In experiments on MgZn3O4 (alloy, P63mc), the band gap is 3.83 eV (film, optical absorption). At the DFT-PBEsol level, N replacing O (N_O) (site 3 of 4) in MgZn3O4 in Pm (doped with 12.5% nitrogen) shows a computed widest gap near the Fermi level of 0.948 eV and a computed gap between filled and empty levels of 0.000 eV.
At the PBE+D3(BJ) level, a neutral P vacancy (V_P) in AlP in I-4m2 (32-atom simulation cell, -2% equibiaxial strain parallel to (001)) shows a net spin moment of the cell of 0.926 μB and a largest spin moment on one atom of 0.160 μB.
At the DFT-PBEsol level, a neutral N vacancy (V_N) (site 5 of 6) in InAl2N3 in Cm (supercell size: 36 atoms) (remark: doubtful) shows a net spin moment of the cell of 0.004 μB and a largest spin moment on one atom of 0.000 μB.
At the DFT (LDA) level, Se replacing Cl (Se_Cl) in Cs2PtCl6 in Fm-3m (1/24 substitution) shows a net spin moment of the cell of 1 μB and a largest spin moment on one atom of 0.818 μB.